First-principles data

* In$_{3}$Ga$_{4}$N$_{4}$As$_{3}$ [R3m]: SevenNet-l3i5 (machine-learned potential) bulk modulus 84 GPa
* MoWC2 [P-6m2], on the lattice of NbMoC2: PBEsol bulk modulus 319 GPa; vs expt.: Mo0.5W0.5C (alloy, P-6m2): bulk modulus 399.9 GPa (in situ high-pressure XRD)
* FeCo4Al5 [P4/mmm]: PET-OMat-S (machine-learned potential) bulk modulus 175 GPa
* HfCr6P4 [P-6m2]: MACE-MPA-0 (machine-learned potential) bulk modulus 173 GPa
* ordered Ba$_{3}$Mg$_{0.5}$Hg$_{0.5}$ [I4/mmm]: PET-OMat-S (machine-learned potential) bulk modulus 11 GPa
* VGe$_{2}$ [I4/mmm]: vdW-DF3-opt1 bulk modulus 140 GPa
* FeBr$_{2}$ [C2/m], constrained to the MnBr$_{2}$ lattice: rVV10 bulk modulus 18 GPa; vs expt.: unstrained FeBr2 (P-3m1): bulk modulus 21.7 GPa
* Mg$_{2}$CuAlTe$_{4}$ [I$\bar{4}$2m]: PBEsol bulk modulus 45 GPa
* Cu$_{2}$Ga$_{2}$Se$_{2}$TeS [P1]: PET-OMAD-S (machine-learned potential) bulk modulus 66 GPa
* Na4CsH5 [R-3m]: PET-MAD-S 1.6 (machine-learned potential) bulk modulus 17 GPa
* RhRu6Pt [P-6m2]: PBEsol bulk modulus 336 GPa
* Co4PtNi5 [C2/m]: SevenNet-0 (machine-learned potential) bulk modulus 223 GPa
* Mo$_{4}$IrPt$_{2}$Ni [Amm2]: MACE-MPA-0 (machine-learned potential) bulk modulus 261 GPa
* hcp Kr, at a pressure of 1.5 GPa: HSE06+D3 bulk modulus 9 GPa; vs expt.: Kr (solid, Fm-3m) at ambient pressure: bulk modulus 3.45 GPa (0 K, zero-temperature value)
* V$_{5}$CrRu$_{4}$ [P4/mmm]: PBEsol bulk modulus 271 GPa
* CsMnFeCl$_{6}$ [P$\bar{3}$1m]: MACE-MPA-0 (machine-learned potential) bulk modulus 18 GPa